Au substituting for Pb in Pb2SnS3 (P-3m1) (1 in 8) was studied in PW91 (remark: doubtful: it includes the strain energy of another functional's geometry), where its substitution energy E_sub equals 2.3 eV. Within PBEsol, the neutral point defect Cᵢ in orthorhombic ZrNbN₂ (Pmma, #51) (32-atom cell, μi = μi(pure element)) is found to have a defect formation energy of 4.7 eV. Within r²SCAN+rVV10, monoclinic chromous bromide (CrBr₂) (C2/m, #12) (remark: not the ground state) is found to have a maximum site-projected spin moment of 3.553 μ_B. TaTiSi2 (Cmmm) was studied in PBE (remark: doubtful), where its ⟨vF⟩ equals 4.427 10⁵ m/s. Within PBEsol, the (110) surface plane of tetragonal ordered In₀.₅Al₀.₅N (I4̄2d, #122) (film 8.3 angstroms in thickness) is found to have an electron affinity χ of 4.4 eV. cubic CdZnIn₄O₈ (F4̄3m, #216) was studied in PBEsol, where its cell length a equals 9.078 Å. Within PBE, rhombohedral Hf₂Ti₂CN₃ (R3̄m, #166) is found to have an average DOS within approximately ±0.2 eV of the Fermi level of 0.342 states/eV per atom. h-gallium monotelluride was studied in LDA, where its mean atomic volume equals 29 Å3/atom. As measured, GaTe (C2/m) has a volume of 29.94 Å³/atom (diffraction). Si substituting for N (site 2 of 6) in Ga7AlN8 (Cm) (1 in 24) was studied in PBEsol, where its substitution energy E_sub equals 5.6 eV. cubic Laves phase NaAu₂ was studied in LDA, where its average DOS within approximately ±0.4 eV of the Fermi level equals 0.256 states/eV per atom. BaSrTi2O6 (P4/mmm) was studied in PBEsol, where its cell length a equals 3.942 Å, its cell length c equals 7.878 Å, its theoretical density equals 5.653 g cm⁻³, its nearest-neighbor distance averaged over all atoms equals 2.122 Å and its average distance between Sr and its 12 nearest neighbours equals 2.757 Å. Within PBE, the (001) surface of Mo (Im-3m) (11.0 Å film) (remark: doubtful: it includes the strain energy of another functional's geometry) is found to have a surface energy σ of 3.3 J m-2. Experiment gives Mo (Im-3m) a mean surface energy of 1.96 J/m² (solid-vapor, at the melting point). The (111) surface plane of cubic Cs₂TaCl₆ (Fm3̄m, #225) (film 6.1 angstroms in thickness) was studied in r2SCAN, where its average DOS within approximately ±0.2 eV of the Fermi level equals 1.060 states/eV per atom. Within PBEsol, Mg substituting for Cu in Cu2InAlO4 (P-3m1) (1 in 8) is found to have a cell length a of 3.066 Å, a cell length c of 11.63 Å, an average nearest-neighbor distance at the 2-coordinate dopant site of 1.903 Å and an atomic volume change ΔΩ/Ω0 of 1.212 %. orthorhombic CrWCN (Pmm2, #25) was studied in PBEsol, where its incompressibility equals 384 GPa. Ta2AsP (Imm2) was studied in LDA, where its lowest zone-centre optic mode frequency (negative when imaginary) equals 133.3 1/cm. monoclinic GeCSi₆ (Cm, #8) was studied in GFN1-xTB (tight binding), where its mean atomic volume equals 20 Å3/atom. Within RPBE+D3, the (110) surface plane of β-cristobalite silicon(IV) oxide (I4̄2d, #122) (film 7.1 angstroms in thickness) is found to have a valence band maximum below the vacuum level of 7.7 eV. When SiO2 (amorphous) is measured, the ionisation energy is 9.4 eV. Ga substituting for Si (next to 2 Ge and 2 Si) in SiGe (I-4m2) (1 in 15) was studied in PBEsol, where its cell length a equals 3.935 Å, its cell length c equals 16.59 Å, its average nearest-neighbor distance at the 4-coordinate dopant site equals 2.414 Å and its atomic volume change ΔΩ/Ω0 equals 0.449 %. The (110) surface of NiCu2 (Fm-3m) (9.4 Å film) was studied in SevenNet-l3i5 (machine-learned potential), where its surface energy σ equals 1.2 J m-2. Within r²SCAN+rVV10, rock-salt titanium(IV) carbide is found to have a mean atomic volume of 10 Å3/atom. In experiments on TiC (Fm-3m), the volume is 10.13 Å³/atom (diffraction). Within PET-OMAD-S (machine-learned potential), the (11-20) surface of MoP (P-6m2) (9.6 Å film) is found to have a surface energy σ of 2.5 J m-2. reidite (ZrSiO4) (I41/a) was studied in r2SCAN, where its calculated band-gap energy equals 4.7 eV. When ZrSiO4 (I41/amd) is measured, the band gap is 7.1 eV (estimate from synchrotron-excited luminescence spectra). Within PBE, the (100) surface plane of tetragonal YScN₂ (P4/nmm, #129) (film 8.4 angstroms in thickness) is found to have a surface energy σ of 2.3 J m-2. The (112̄0) surface plane of rhombohedral PbSiGe₂ (R3m, #160) (film 4.2 angstroms in thickness) was studied in PBEsol, where its calculated band-gap energy equals 0.3 eV. Within LDA, a two-dimensional structure of monoclinic CoPAs₂Cl₂ (C2, #5) (1-layer) is found to have a work function Φ of 4.9 eV. The (001) surface plane of orthorhombic nickel monoboride (NiB) (Cmcm, #63) (film 7.4 angstroms in thickness) was studied in LDA, where its work function Φ equals 5.5 eV. Within PBE, the (010) surface plane of monoclinic Cd₃ZnS₂Se₂ (Cm, #8) (film 10.4 angstroms in thickness) is found to have a valence band maximum below the vacuum level of 5.8 eV. The (010) surface plane of orthorhombic ordered Hf₀.₅Ti₀.₅N (Pmmn, #59) (film 8.8 angstroms in thickness) was studied in PBE, where its work function Φ equals 2.2 eV. Within r2SCAN, the neutral point defect In(Ta) in wolframite indium orthotantalate (24-atom cell, μi = μi(pure element)) (remark: doubtful: it includes the strain energy of another functional's geometry) is found to have a defect formation energy of 9.7 eV. Within PBEsol, the point defect Ag(Zn) in rhombohedral CdZnSeTe (R3m, #160) (1 out of 7) is found to have a substitution energy E_sub of 1.5 eV. Within LDA, the (010) surface of ZrTiSi2 (P21/m) (5.6 Å film) is found to have an average DOS within approximately ±0.2 eV of the Fermi level of 0.522 states/eV per atom.